Simulation summary

- CdYCsSe3 (Cmcm), r2SCAN+rVV10 optimized structure: CAM-B3LYP calculated E_gap 5.7 eV; vs measured: optical gap = 2.54 eV (for light along the 11.1 Å axis, at an unstated temperature, by optical absorption, on a single crystal)
- α-cobaltous iodide, using the Hubbard-U-corrected r2SCAN-rVV10 structure: HISS calculated E_gap 3.4 eV
- KDP-type monoammonium arsenate: vdW-DF-cx calculated E_gap 4.5 eV
- Mn3Al2Si3O12 (Ia-3d): RPBE calculated E_gap 2.6 eV
- aragonite (calcium carbonate): revPBE+D3 calculated E_gap 4.3 eV
- rock-salt sodium bromide, r2SCAN+rVV10 optimized structure: HSE06 calculated E_gap 5.5 eV; vs measured: band gap = 7.7 eV (single crystal)
- zinc-blende gallium monoarsenide (F-43m): SCAN calculated E_gap 0.7 eV; vs measured: band gap = 1.43 eV (zincblende)
- chalcopyrite copper thiogallate, r²SCAN-relaxed geometry: DD-r²SCANH with spin-orbit coupling calculated E_gap 2.2 eV; vs measured: band gap = 2.38 eV (chalcopyrite, 298 K)
- CaZnOS (calcium zinc oxysulfide) (P6_3mc): MS2 calculated E_gap 3.2 eV; vs measured: optical gap = 4.5 eV (the peak of the host exciton's band, not its onset, at 10 K, by luminescence excitation spectroscopy, on a powder)
- m-lanthanum orthoniobate: RPBE calculated E_gap 4.1 eV; vs measured: band gap = 4.35 eV (monoclinic fergusonite, powder, UV-vis diffuse reflectance)
- kotoite-type trimagnesium diborate: r²SCAN0 calculated E_gap 8.7 eV
- CuSO4 (cupric sulfate) (Pnma): vdW-DF-cx calculated E_gap 0.4 eV
- α-NaFeO2-type BiKSe2, r2SCAN+rVV10 optimized structure: DD-r²SCANH with spin-orbit coupling calculated E_gap 1.4 eV; vs measured: band gap = 1.09 eV (powder, diffuse reflectance)
- HgBaS2 (Pmc2_1): SCAN calculated E_gap 1.5 eV
- tetragonal trizinc diphosphide, r²SCAN-relaxed geometry: HSE06 calculated E_gap 1.2 eV; vs measured: band gap = 1.5 eV (tetragonal, direct)
- Cr7C3 (Pnma): r²SCAN0 calculated E_gap 0.9 eV; vs measured: Cr7C3 (hexagonal, P63mc): band gap = 0 eV (metallic, no gap)
- klockmannite cupric selenide: HSE06+D3 calculated E_gap 0.0 eV
- alpha-tricadmium diphosphide, r²SCAN-relaxed geometry: HLE17 calculated E_gap 0.5 eV; vs measured: band gap = 0.55 eV (tetragonal, low (cryogenic) temperature)
- Ba5In4Te4S7 (Imm2), on the r2SCAN+rVV10 structure: DD-RSH-CAM with spin-orbit coupling calculated E_gap 2.4 eV; vs measured: band gap = 2.13 eV (optical absorption edge)
- tetragonal zircon BiVO4 (I41/amd): r²SCANh calculated E_gap 3.6 eV
- antifluorite disodium telluride, r2SCAN+rVV10 optimized structure: QSGW with the vertex calculated E_gap 4.2 eV
- crocoite (lead(II) chromate), r²SCAN-relaxed geometry: r²SCAN0 calculated E_gap 3.7 eV; vs measured: band gap = 2.3 eV
- BiCsGeS4 (P2_1/c): HSE06 calculated E_gap 3.0 eV; vs measured: BiCsGeS4 (monoclinic): band gap = 2.28 eV
- vacancy-ordered double perovskite rubidium hexabromotellurate(IV) (Fm-3m), r2SCAN+rVV10 optimized structure: HSE06 with spin-orbit coupling calculated E_gap 2.3 eV; vs measured: band gap = 2.19 eV (experimental optical value tabulated in a review)